When CoCrSi2 (P21) is calculated with DFT-PBE, the volume per atom is 11.6 A^3/atom.
When WPt3 (I4/mmm) is calculated with PET-OMAD-S (machine-learned potential), the volume per atom is 15.0 A^3/atom.
We ran MACE-MPA-0 (machine-learned potential) on In₆WO₁₂ (R3̄, #148) and found that its volume per atom is 12.9 A^3/atom. Measurements on it find a volume of 12.19 Å³/atom (diffraction).
We ran DFT (LDA) on rock-salt LiCl (Fm-3m) and found that its volume per atom is 15.4 A^3/atom. Experiment gives it a volume of 17.00 Å³/atom (diffraction).